Formula & Space group & Case & Theory & V/N [A^3/atom] & measured \\
\hline
monoclinic MgO9Pb3V2 & No. 8 & - & PBE+U & 15.5 & - \\
trigonal As2In6P3Sb & No. 156 & biaxially strained by -0.5% in the (0001) plane & PW91 & 29.3 & - \\
monoclinic Ni3PdSn4 & No. 6 & biaxially strained by +2% in the (100) plane & DFT (LDA) & 16.8 & - \\
hexagonal ReS4W & No. 187 & pressure: 6 GPa & vdW-DF-C09 & 15.9 & - \\
monoclinic Ni3Pd & No. 12 & under uniaxial strain of +0.8% in the [001] direction & DFT-PBE & 12.1 & - \\
trigonal ordered Hf0.5Zr0.5SSe & No. 156 & biaxially strained by +2.4% in the (0001) plane & DFT (LDA) & 23.0 & - \\
tetragonal ordered Zr0.5Ti0.5O2 & No. 119 & under uniaxial strain of +0.5% in the [110] direction & rigid-ion Morse (force field) & 12.9 & - \\
trigonal As3Ga6NP2 & No. 156 & - & DFT-PBEsol & 19.9 & - \\
monoclinic GePdPtSi & No. 6 & pressure: 5 GPa & DFT-PBE & 15.5 & - \\
tetragonal ordered PbSe0.5Te0.5 & No. 123 & P2/m ordering, 67% unlike pairs & PET-MAD-S 1.6 (machine-learned potential) & 32.5 & - \\
tetragonal HfO2 (hafnium oxide) & No. 141 & - & SevenNet-l3i5+D3(BJ) (machine-learned potential) & 30.3 & HfO2 (P21/c): volume 11.53 Å³/atom (diffraction) \\
tetragonal ordered CoGe0.4Si0.6 & No. 123 & biaxially strained by +1.5% in the (001) plane & SevenNet-0 (machine-learned potential) & 11.6 & - \\
hexagonal CoTe (cobalt(II) telluride) & No. 194 & - & DFT-PBE & 17.8 & - \\
tetragonal Co2Fe2Ni3 & No. 107 & - & PET-OMat-S (machine-learned potential) & 11.0 & - \\
orthorhombic Al5Cu & No. 59 & pressure: 1.5 GPa & PET-OMat-S (machine-learned potential) & 15.4 & - \\
hexagonal ordered Mo0.5W0.5PI & No. 187 & pressure: 3 GPa & PBE+D3(BJ) & 19.2 & - \\
tetragonal ordered Ge0.75Sn0.25 & No. 115 & - & TPSS & 26.7 & - \\
rhombohedral CdPSe3 & No. 148 & biaxially strained by +2% in the (0001) plane & rev-vdW-DF2 & 25.6 & - \\
LiPt6Mg & P4/mmm & - & DFT-PBEsol & 14.5 & - \\
rhombohedral aluminum fluoride & - & pressure: 2 GPa & DFT-PBE & 11.0 & AlF3 (R-3c) at ambient pressure: volume 10.92 Å³/atom (diffraction) \\
B2 CoGa & - & - & DFT-PBE & 12.0 & volume 11.98 Å³/atom (diffraction) \\
cubic lutetium dihydride & - & - & PBEsol+D3(BJ) & 9.8 & volume 10.62 Å³/atom (diffraction) \\
rhombohedral ordered AlTe0.5Se0.5 & No. 160 & - & PBE+D3(BJ) & 27.4 & - \\
tetragonal CoCuNi & No. 107 & - & DFT-PBEsol & 10.7 & - \\